First-principles data

crystal; space group; theory; remark; result; lab value
cubic perovskite KNiF₃; -; rVV10; -; spin moment of Ni 1.56 μB; ordered moment = 1.9 μB (perovskite, for Ni, neutron diffraction)
franklinite (ZnFe₂O₄); -; BLYP; -; computed band gap 0.3 eV; band gap = 1.9 eV (approximate value)
γ-Sn₃N₄; -; BEEF-vdW; -; "isotropic shear modulus 92.8 GPa; isotropic Young's modulus 231 GPa; isotropic Poisson's ratio 0.246; elastic constant C11 234 GPa; elastic constant C12 111 GPa; elastic constant C13 111 GPa"; shear modulus = 64 GPa (γ, spinel, nanoindentation)
ZnSe; -; r²SCAN+D4; -; "isotropic shear modulus 30.2 GPa; isotropic Young's modulus 78.7 GPa; isotropic Poisson's ratio 0.305; elastic constant C11 91.8 GPa; elastic constant C12 54.8 GPa; elastic constant C13 54.8 GPa"; shear modulus = 29.1 GPa, Young's modulus = 70 GPa (polycrystal, CVD), Poisson's ratio = 0.306 (polycrystal, ultrasonic pulse-echo overlap), C11 = 81 GPa (cubic, 293 K), C12 = 50.6 GPa (295 K, ultrasonic pulse echo)
Mg₂Si; Fm-3m, #225; HSEsol; -; lattice constant a 6.310 Å; a = 6.338 Å
A15 Zr3Au; Pm-3n; rVV10; -; lattice constant a 5.561 Å; a = 5.482 Å (A15)
MnPd; Pm-3m, #221; LAK; -; volume 16 Å³/atom; volume = 15.63 Å³/atom (diffraction)
Ba₃InS₄Cl; I4/mcm, #140; HSE; -; computed least direct gap 3.99 eV; -
szomolnokite (FeSO₄·H₂O); C2/c, #15; PBE+U; -; bulk modulus 45 GPa; bulk modulus = 45 GPa (high-pressure diffraction)
Os₂Si₃; Pbcn, #60; r²SCAN; -; formation energy -0.4 eV/atom; formation enthalpy = -49.5 kcal/mol (298 K)
KAg₂PS₄; I-42m, #121; LAK; -; formation energy -0.7 eV/atom; -
Cu₂MnAl Heusler alloy; Fm-3m, #225; optB88-vdW; -; volume 13 Å³/atom; volume = 13.17 Å³/atom (diffraction)
fcc Sr; -; vdW-DF3-opt2; -; volume 52 Å³/atom; volume = 56.32 Å³/atom (diffraction)
C11b MoSi₂; -; MACE-MPA-0 (a learned potential that was trained on PBE), at its own relaxed structure and not DFT's; -; formation energy -0.5 eV/atom; formation enthalpy = -132 kJ/mol (298 K, Knudsen effusion)
antifluorite K₂S; -; HSE; -; formation energy -1.1 eV/atom; formation enthalpy = -380.7 kJ/mol (298 K)
tetragonal WSi₂; -; r²SCAN; -; formation energy -0.3 eV/atom; formation enthalpy = -91.8 kJ/mol
spinel CdCr₂Se₄; Fd-3m, #227; r²SCAN+rVV10, with HSE06's ε∞; -; static dielectric constant 11; static permittivity = 14.2 (spinel, 295 K)
Ag₂CrO₄; Pnma, #62; AM05; -; volume 14 Å³/atom; volume = 13.99 Å³/atom (diffraction)
BaMgF4; Cmc21; HSEsol; -; computed band gap 9.3 eV; optical gap = 9.5 eV (absorption onset from transmission and excitation spectra)
millerite (NiS); R3m; revPBE; -; "lattice constant a 9.646 Å; lattice constant c 3.164 Å"; a = 9.616, c = 3.152 Å (millerite)
cubic KTaO₃; -; optB86b-vdW; -; "isotropic shear modulus 128 GPa; isotropic Young's modulus 316 GPa; isotropic Poisson's ratio 0.235; elastic constant C11 444 GPa; elastic constant C12 76.9 GPa; elastic constant C13 76.9 GPa"; shear modulus = 124 GPa, Young's modulus = 316 GPa, Poisson's ratio = 0.27, C11 = 434.4 GPa (cubic perovskite, single crystal, Brillouin scattering), C12 = 102.7 GPa (cubic perovskite, single crystal, Brillouin scattering)
Ca3ZrSi2O9; P21/c; BLYP; -; electronic permittivity 3.23; -
corundum-type Mg₄Ta₂O₉; -; B3LYP; the highest polar mode's; TO phonon at Γ 761 cm⁻¹; -
NaSmP₂S₆; P2₁/c, #14; r²SCAN+D4; -; "lattice constant a 11.578 Å; lattice constant b 7.314 Å; lattice constant c 11.055 Å; cell angle β 111.48 degrees"; -